Simulation summary

compound, symmetry, case, experiment, theory, remark, result
Rb2CdSe2O6, "R-3m, rhombohedral", "arsenic at the oxygen position, 1-in-24 replacement", "undoped Rb2CdSe2O6 (R-3m): band gap 4.75 eV (powder, UV-vis diffuse reflectance)", DD-r2SCANH, doubtful, computed widest DOS gap near the Fermi level E_F 3.370 eV
A-type Y2O3, P-3m1, "As substituting for O (4-fold site), 11.1% As", "undoped Y2O3 (cubic, Ia-3): band gap 5.6 eV", DFT-HSE06, -, computed widest DOS gap near the Fermi level E_F 2.337 eV; computed E_gap (HOMO-LUMO) 0.213 eV; net spin magnetization integrated over the cell 1 μ_B; maximum site-projected spin moment 0.309 μ_B
ordered Ga0.5Al0.5Sb, "R3m, rhombohedral", "neutral aluminum vacancy (site 2 of 2), 32-atom host supercell", -, r2SCAN+SOC, -, computed widest DOS gap near the Fermi level E_F 0.288 eV; computed E_gap (HOMO-LUMO) 0.000 eV
Ca3NSb, P63/mmc, "Sn substituting for Sb, 1 in 6", -, DFT-HSE06, -, computed widest DOS gap near the Fermi level E_F 0.950 eV; computed E_gap (HOMO-LUMO) 0.000 eV
stibnite Sb2S3, Pnma, "Re substituting for Sb (5-fold site), 1 in 16", undoped Sb2S3 (Pnma): band gap 1.7 eV (0 K), DFT-r2SCAN, -, computed widest DOS gap near the Fermi level E_F 0.267 eV; computed E_gap (HOMO-LUMO) 0.267 eV
InGa3TeSe3, "P1, triclinic", "zinc at the gallium position (next to 1 Ga, 2 Se and 1 Te), 1-in-12 replacement", -, HSE06+D3(BJ), -, computed widest DOS gap near the Fermi level E_F 1.064 eV; computed E_gap (HOMO-LUMO) 0.000 eV
In3Ga3Al2P8, "P-4, tetragonal", -, -, DFT-r2SCAN, -, computed widest DOS gap near the Fermi level E_F 1.952 eV; computed E_gap (HOMO-LUMO) 1.952 eV
K2NiF4-type Ca2SiO4, I4/mmm, -, -, BLYP, -, computed widest DOS gap near the Fermi level E_F 4.448 eV; computed E_gap (HOMO-LUMO) 4.448 eV
SrBi2O6, P-31m, "Zn substituting for Bi, 1 in 6", undoped SrBi2O6 (P-31m): optical gap 1.93 eV (diffuse reflectance), DFT-r2SCAN, -, computed widest DOS gap near the Fermi level E_F 0.704 eV; computed E_gap (HOMO-LUMO) 0.133 eV
K2BaMnV2O8, "P-3m1, trigonal", -, -, DFT-PBEsol, -, computed widest DOS gap near the Fermi level E_F 1.302 eV; computed E_gap (HOMO-LUMO) 1.302 eV
LiSc2NbO6, R3, -, -, DFT-HSE06, -, computed widest DOS gap near the Fermi level E_F 5.529 eV; computed E_gap (HOMO-LUMO) 5.529 eV
rock-salt lead(II) sulfide, -, -, band gap 0.39 eV (300 K), r2SCAN+rVV10, -, computed widest DOS gap near the Fermi level E_F 0.579 eV; computed E_gap (HOMO-LUMO) 0.579 eV
zinc-blende cadmium sulphide, -, "arsenic at the cadmium position, 1-in-16 replacement", "undoped CdS (sphalerite, F-43m): band gap 2.42 eV (298 K)", SCAN, -, computed widest DOS gap near the Fermi level E_F 1.504 eV; computed E_gap (HOMO-LUMO) 0.000 eV
InGa5Al2N8, "P-4m2, tetragonal", "sulfur at the nitrogen position (next to 1 Al and 3 Ga), 1-in-16 replacement", -, DFT-HSE06, doubtful: the cell isn't fully relaxed, computed widest DOS gap near the Fermi level E_F 2.615 eV; computed E_gap (HOMO-LUMO) 0.000 eV
Y6ScInN8, "P2/m, monoclinic", "lanthanum at the yttrium position (site 1 of 4), 1-in-12 replacement", -, vdW-DF-cx, -, computed widest DOS gap near the Fermi level E_F 0.498 eV; computed E_gap (HOMO-LUMO) 0.498 eV
Al5Sb3Se3, "Pmm2, orthorhombic", "silicon at the aluminum position (next to 3 Sb and 1 Se), 10% Si-doped", -, HLE17, -, computed widest DOS gap near the Fermi level E_F 1.309 eV; computed E_gap (HOMO-LUMO) 0.000 eV
Rb3OI, P63/mmc, "neutral O vacancy, 30-atom cell", -, DFT-r2SCAN, "doubtful: the moment doesn't fit the electron count, so bands are partly filled on this k-mesh", computed widest DOS gap near the Fermi level E_F 0.797 eV; computed E_gap (HOMO-LUMO) 0.000 eV
SC16 GaAs, Pa-3, "Pb substituting for Ga, 1 in 16", "undoped GaAs (cubic, F-43m): band gap 1.4 eV (298 K)", DFT-HSE06, -, computed widest DOS gap near the Fermi level E_F 0.271 eV; computed E_gap (HOMO-LUMO) 0.000 eV
In3Al3P5As, "P1, triclinic", "neutral phosphorus vacancy (site 2 of 5), 24-atom host supercell", -, DFT-HSE06, -, computed widest DOS gap near the Fermi level E_F 0.629 eV; computed E_gap (HOMO-LUMO) 0.000 eV
HfPt4S4Se6, "C2/m, monoclinic", -, -, HSE06+D3(BJ), -, computed widest DOS gap near the Fermi level E_F 0.793 eV; computed E_gap (HOMO-LUMO) 0.793 eV
Zn7S6Te, P1, "Cl substituting for S (site 5 of 6), 1 in 12", -, TASK, -, computed widest DOS gap near the Fermi level E_F 2.312 eV; computed E_gap (HOMO-LUMO) 0.000 eV
K2MnCl4Br2, I4/mmm, -, -, DD-RSH-CAM, doubtful, computed widest DOS gap near the Fermi level E_F 2.965 eV
Bi3InSe6, "P21/m, monoclinic", "bromine at the selenium position (site 2 of 6), 1-in-24 replacement", "Bi1.5In0.5Se3 (alloy, R-3m): band gap 0.6 eV (film, optical)", EV93, -, computed widest DOS gap near the Fermi level E_F 0.665 eV; computed E_gap (HOMO-LUMO) 0.000 eV
cubic double perovskite strontium aluminum niobate, -, "arsenic at the aluminum position, 1-in-4 replacement", -, r2SCANh, -, computed widest DOS gap near the Fermi level E_F 2.086 eV; computed E_gap (HOMO-LUMO) 2.086 eV
ordered Mg0.25Cd0.75S, "P-4m2, tetragonal", -, -, DFT-HSE06, -, computed widest DOS gap near the Fermi level E_F 2.575 eV; computed E_gap (HOMO-LUMO) 2.575 eV
hexagonal YGaO3, "P63cm, hexagonal", "tantalum at the gallium position, 1-in-6 replacement", -, r2SCAN+rVV10, -, computed widest DOS gap near the Fermi level E_F 1.920 eV; computed E_gap (HOMO-LUMO) 1.381 eV
Sc2Se3 (scandium(III) selenide), "P-31c, trigonal", "neutral oxygen interstitial, 40-atom host supercell", undoped Sc2Se3 (Fddd): band gap 2.13 eV, DFT-HSE06, -, computed widest DOS gap near the Fermi level E_F 1.816 eV; computed E_gap (HOMO-LUMO) 1.816 eV
EuFCl, "P4/nmm, tetragonal", "selenium at the chlorine position, 1-in-8 replacement", -, DFT-HSE06, -, computed widest DOS gap near the Fermi level E_F 2.675 eV; computed E_gap (HOMO-LUMO) 0.022 eV; net spin magnetization integrated over the cell 55 μ_B; maximum site-projected spin moment 6.802 μ_B
KBa2O6I, "R-3, rhombohedral", "neutral fluorine interstitial, 30-atom host supercell", -, BEEF-vdW, -, computed widest DOS gap near the Fermi level E_F 1.764 eV; computed E_gap (HOMO-LUMO) 0.843 eV
In4Ga4SeTe7, "Pm, monoclinic", -, -, r2SCAN+D3(BJ), -, computed widest DOS gap near the Fermi level E_F 0.611 eV; computed E_gap (HOMO-LUMO) 0.611 eV
Ca2RuAg3O6, "C2/m, monoclinic", "mercury at the silver position (3-fold site), 1-in-9 replacement", -, DFT-HSE06, "not the ground state; doubtful: the k-mesh, or the interpolation on it, may be too coarse", computed widest DOS gap near the Fermi level E_F 0.808 eV; computed E_gap (HOMO-LUMO) 0.164 eV
Pb2TeO5, "P-1, triclinic", "neutral tellurium on the lead site (site 2 of 2), 32-atom host supercell", -, BLYP, -, computed widest DOS gap near the Fermi level E_F 1.661 eV; computed E_gap (HOMO-LUMO) 1.661 eV